formula & space group & system & expt. & theory & volume per atom [Å³ per atom] \\
\hline
Y3Ni2MnAl3 & P-62m & -2.25% biaxial strain in the (0001) plane & - & MACE-MPA-0 (machine-learned potential) & 18.7 \\
C6H16CoN10O8 & P-1 & +3.6% biaxial strain in the (001) plane & unstrained C6H16CoN10O8 (P-1): volume 8.76 Å³/atom (193 K, diffraction) & rVV10 & 9.0 \\
HgAlNO & Pmma, No. 51 & - & - & MACE-MPA-0 (machine-learned potential) & 16.1 \\
Ir$_2$P$_3$N & P2$_1$, No. 4 & - & - & PBEsol & 13.7 \\
α-nickel molybdate & C2/m, No. 12 & +0.8% equibiaxial strain in (001) & - & r²SCAN & 12.2 \\
Hg$_3$BiI$_3$ & Pm, No. 6 & uniaxially strained by -3% along [010] & - & PET-MAD-S 1.6 (machine-learned potential) & 39.2 \\
ScTaZn4 & P63mc & - & - & r2SCAN+SOC & 15.5 \\
BaScTi$_2$O$_6$ & P4/mmm, No. 123 & - & - & MACE-MPA-0 (machine-learned potential) & 12.2 \\